First-principles data

| formula | space group | functional | result | observed |
|---|---|---|---|---|
| Rb2Ba2BiI3 | R-3m | an optimally tuned hybrid (PBE-based, with a spin-orbit correction) | calculated band gap indirectness (E_dir − E_g) from the optimally tuned hybrid 0.00 eV | - |
| GaAlSiO4 | P6_3 | DFT-HSE06 | calculated minimum direct band gap 4.97 eV | - |
| KFeO2 | I-42d | r²SCAN+U+rVV10 | calculated band gap 3.37 eV | - |
| cubic LaOF | F-43m | DFT-r2SCAN | atomic volume 14.8 Å^3/atom | LaOF (R-3m): volume 15.96 Å³/atom (diffraction) |
| RbNbBr3 | P6_3/mmc | DFT-r2SCAN | maximum local magnetic moment 1.66 μB; saturation magnetization 0.00 T; E(lowest non-FM order) − E(FM) -192 meV per magnetic atom | - |
| PbSnMo2S6 | Pc | Slack's formula on r²SCAN+rVV10's elastic constants | κ_L (Slack, 300 K) 0.5 W/m-K | - |
| YSeF | I4/m | DFT-r2SCAN | enthalpy of formation -3.12 eV atom⁻¹ | - |
| tetragonal TlInSe2 | I4/mcm | DFT-r2SCAN | high-frequency dielectric constant ε_∞ (r2SCAN) 8.44 | - |